Simulation summary

Q: What does r2SCAN give for WZr$_{8}$ (space group I4/mmm, No. 139) ((001)-plane biaxial strain: +1%)?
A: The cell length a is 10.95 Å, the unit cell dimension c is 3.365 Å, the density is 7.527 g/cm^3, the average nearest-neighbour interatomic distance is 2.974 Å, the shortest center-to-vertex distance in the Zr coordination polyhedron is 2.886 Å and the maximum first-shell bond length around zirconium is 3.818 Å.

Q: What does r2SCAN+rVV10 give for C$_{26}$H$_{18}$N$_{4}$Ni (space group Cmc2$_{1}$, No. 36) (at 4.5 GPa)?
A: The cell length a is 19.90 Å, the b-axis length is 12.28 Å, the unit cell dimension c is 6.161 Å, the density is 1.964 g/cm^3, the average nearest-neighbour interatomic distance is 1.167 Å and the shortest center-to-vertex distance in the C coordination polyhedron is 1.078 Å.
Measurements on C26H18N4Ni (Cmc21) find a = 20.428, b = 12.905, c = 6.973 Å (150 K, diffraction, on the paper's own axes).

Q: What does r2SCAN+rVV10 give for HfSn$_{2}$SiO$_{6}$ (space group R3, No. 146)?
A: The cell length a is 5.060 Å, the unit cell dimension c is 20.38 Å, the density is 5.952 g/cm^3 and the average nearest-neighbour interatomic distance is 1.897 Å.

Task: estimate the HSE06+D3 result for La$_{2}$Te$_{2}$S (space group R$\bar{3}$m, No. 166) ((0001)-plane biaxial strain: +3%).
Answer: cell length a 4.604 Å, unit cell dimension c 30.21 Å, density 5.076 g/cm^3, average nearest-neighbour interatomic distance 3.110 Å, shortest center-to-vertex distance in the La coordination polyhedron 3.097 Å and maximum first-shell bond length around lanthanum 3.159 Å